DFT results

Within vdW-DF-C09, orthorhombic AgKO2 (Pmmm) is found to have a volume of 15.2 Å³ per atom.

Within vdW-DF3-opt1, cubic Ag3Cu (Pm-3m) is found to have a volume of 15.6 Å³ per atom.

Within MS-B86bl, hexagonal C2GaPTa4 (P-6m2) is found to have a volume of 13.8 Å³ per atom.

Nb5Pd (Cmmm) was studied in r2SCAN+D3(BJ), where its volume equals 17.1 Å³ per atom.

orthorhombic MoTaW2 (Immm) was studied in PBEsol, where its volume equals 16.0 Å³ per atom.

Within r2SCAN+SOC, tetragonal LaNbRu3Ta (I4/mmm) is found to have a volume of 18.0 Å³ per atom.

Within r2SCAN+D4, rhombohedral GaInTe2 (R-3m) is found to have a volume of 27.3 Å³ per atom.

Within PET-OMat-S (machine-learned potential), TaRuCoMg (F-43m) is found to have a volume of 14.5 Å³ per atom.

Within PET-MAD-S 1.6 (machine-learned potential), Ta3RuN4 (P-6m2) is found to have a volume of 10.6 Å³ per atom.

Within PBEsol, tetragonal AgCuMgSnTe4 (I-4) is found to have a volume of 30.9 Å³ per atom.

antiperovskite InLa3O (Pm-3m) was studied in WC, where its volume equals 25.2 Å³ per atom.

Within r²SCAN, β-elemental tin (I4_1/amd) (-1.5% uniaxial strain along [110]) is found to have a volume of 27.4 Å³ per atom. Measurements on unstrained Sn (I41/amd) find a volume of 27.05 Å³/atom (diffraction).

Within r2SCAN+rVV10, monoclinic CdCu2S2Se2Sn (C2) is found to have a volume of 22.5 Å³ per atom.

trigonal S5SeSn2V (P3m1) was studied in rVV10, where its volume equals 22.4 Å³ per atom.

Within rVV10, ZrHfNb2N4 (P3m1) is found to have a volume of 11.7 Å³ per atom.

cubic cuprous sulfide (Pn-3m) was studied in HSE06, where its volume equals 20.5 Å³ per atom. Measurements on Cu2S (P43212) find a volume of 15.02 Å³/atom (diffraction).

Within PBEsol, calcium ferrite-type CaAl2O4 (Pnma) is found to have a volume of 9.4 Å³ per atom. As measured, CaAl2O4 (P21/c) has a volume of 12.73 Å³/atom (diffraction).

Within LDA, rhombohedral Al4AsNSb2 (R3m) is found to have a volume of 21.9 Å³ per atom.

Within r²SCAN, cubic Cd3Se4Zn (P-43m) is found to have a volume of 27.2 Å³ per atom.

Within PBEsol, tetragonal CaMgSn (P4/nmm) is found to have a volume of 26.8 Å³ per atom. When CaMgSn (Pnma) is measured, the volume is 26.68 Å³/atom (diffraction).

Within r2SCAN+D3(BJ)-ATM, LaCu2InO4 (P-3m1) is found to have a volume of 15.9 Å³ per atom.

Within PBEsol, cubic As4Li4Mg3Zn (P-43m) is found to have a volume of 18.8 Å³ per atom.

Sn3Ge2Si (P3m1) was studied in r2SCAN+rVV10, where its volume equals 27.9 Å³ per atom.

Within MACE-MPA-0 (machine-learned potential), cubic NbTiV4 (F-43m) is found to have a volume of 14.9 Å³ per atom.

tetragonal Pb2Ru (I4/mcm) (at 1.5 GPa) was studied in HSE06, where its volume equals 21.1 Å³ per atom.

Within r²SCAN, rock-salt zirconium monocarbide (Fm-3m) (+1.5% biaxial strain in the (110) plane) is found to have a volume of 13.4 Å³ per atom. As measured, unstrained ZrC (Fm-3m) has a volume of 12.98 Å³/atom (298 K, diffraction).

Within SevenNet-l3i5 (machine-learned potential), Au2InAlS2Se2 (C2) (-3% biaxial strain in the (010) plane) is found to have a volume of 24.9 Å³ per atom.

Within LDA, tetragonal N2RuSr2 (I4/mmm) is found to have a volume of 18.0 Å³ per atom.

Within HISS, Sn3NO4F3 (R3) (at 2.5 GPa) is found to have a volume of 15.9 Å³ per atom.

rhombohedral CaRh3SrZn (R3m) was studied in LDA, where its volume equals 17.4 Å³ per atom.

Within PET-OMat-S (machine-learned potential), tetragonal Cu4In2ScTi (P4/mmm) is found to have a volume of 15.8 Å³ per atom.

Within r²SCAN, Mg2SiGeBi4 (I-4) is found to have a volume of 33.8 Å³ per atom.